DFT results

GeBi2Te4, neutral antisite Bi on the Ge sublattice (Bi_Ge) in a sheet, +1% in-plane biaxial strain, 28-atom supercell
functional: vdW-DF-C09
remark: doubtful
work function: 4.5 eV

PtCuSn2, (10-10)-cut slab, around 11 angstroms thick, outermost tin swapped out for silicon
functional: DFT-LDA
work function: 5.0 eV

orthorhombic WMo(010) (space group Cmmm), film 6.7 angstroms in thickness
functional: DFT (PBEsol)
work function: 4.9 eV

tetragonal IrO2(001) (space group P42/mnm), film 7.9 angstroms in thickness
functional: DFT (PBEsol)
work function: 5.0 eV

Cu (space group Fm-3m), (110) surface, 7.6 Å film
functional: DFT (PBE)
work function: 4.3 eV
experimental value: work function = 4.7 eV (fcc, (110) face)

tetragonal Mn2FeNi(110) (space group P4/mmm), film 8.0 angstroms in thickness
functional: DFT (PBEsol)
remark: doubtful
work function: 4.8 eV

half-Heusler ScNiSb(110), film 6.4 angstroms in thickness
functional: DFT (PBE)
work function: 4.0 eV

cubic Au(111) (space group Im-3m), film 9.4 angstroms in thickness
functional: DFT (PBEsol)
work function: 5.1 eV
experimental value: Au (Fm-3m): work function = 5.3 eV (single crystal, (111) face)

PtNiGeSi, (010)-cut slab, around 12 angstroms thick, outermost platinum swapped out for ruthenium
functional: DFT (PBE)
work function: 4.4 eV

hexagonal CoAg(11-20) (space group P-6m2), film 8.0 angstroms in thickness
functional: DFT (PBE)
work function: 3.9 eV

orthorhombic HfMoSi(100) (space group Pnma), film 10.4 angstroms in thickness
functional: DFT (PBEsol)
work function: 3.4 eV

orthorhombic TaW2(001) (space group Fmmm), film 6.8 angstroms in thickness
functional: r2SCAN meta-GGA
work function: 5.0 eV

trigonal TiMoN2(11-20) (space group P-3m1), film 9.9 angstroms in thickness
functional: DFT (PBE)
work function: 3.4 eV

LaSe, (001) film, about 9 Å thick, with Gd for the outermost La
functional: DFT (PBE)
work function: 2.7 eV

rhombohedral In2AsSb(11-20) (space group R-3m), film 8.3 angstroms in thickness
functional: DFT-LDA
work function: 4.8 eV

orthorhombic Ga2AlAsSb2(010) (space group Imm2), film 6.4 angstroms in thickness
functional: DFT (PBEsol)
remark: doubtful
work function: 4.7 eV

orthorhombic CuTiGe(100) (space group Cmcm), film 3.8 angstroms in thickness
functional: DFT (PBEsol)
work function: 4.0 eV

LiMoC2 (space group R-3m), (11-20) surface, 7.7 Å film
functional: DFT-LDA
work function: 5.1 eV

monoclinic Ni2GeSi(010) (space group P21/m), film 3.4 angstroms in thickness
functional: optB86b-vdW
work function: 4.7 eV

2H-TaS2 (space group P63/mmc), freestanding sheet, 4 monolayers
functional: DFT-LDA
work function: 6.2 eV
experimental value: TaS2 (P63/mmc): work function = 5.6 eV

1T-CrTe2 (space group P-3m1), freestanding sheet, 1L
functional: optB88-vdW
work function: 5.4 eV

Fe, (001) film, about 14 Å thick, with Cu for the outermost Fe
functional: DFT (PBE)
remark: doubtful
work function: 4.5 eV

orthorhombic CoWP(010) (space group Pnma), film 3.8 angstroms in thickness
functional: DFT (PBE)
work function: 4.5 eV

tetragonal RhNiAl2(110) (space group P4/mmm), film 4.1 angstroms in thickness
functional: r2SCAN meta-GGA
work function: 4.9 eV

hexagonal MoP(10-10) (space group P63/mmc), film 8.3 angstroms in thickness
functional: PW91
work function: 4.8 eV

W3S5Te, neutral W vacancy (next to 6 S) in a sheet, 27-atom cell
functional: revPBE
remark: doubtful
work function: 4.6 eV

fluorite-type NiSi2(110), film 9.6 angstroms in thickness
functional: DFT (PBE)
work function: 4.8 eV
experimental value: NiSi2 (Fm-3m): work function = 5.03 eV

fluorite-type PtAl2(111), film 13.6 angstroms in thickness
functional: DFT (PBE)
work function: 4.2 eV

Nb(111), film 17.9 angstroms in thickness
functional: DFT (PBEsol)
work function: 3.9 eV
experimental value: work function = 3.88 eV (bcc, single crystal, (111) face, thermionic emission)

orthorhombic VW2N3(010) (space group Amm2), film 4.3 angstroms in thickness
functional: DFT (PBE)
work function: 4.3 eV

cubic CoAl3(111) (space group Pm-3m), film 10.9 angstroms in thickness
functional: DFT (PBEsol)
work function: 4.3 eV

B2 ScAg(110), film 14.4 angstroms in thickness
functional: DFT (PBEsol)
work function: 3.7 eV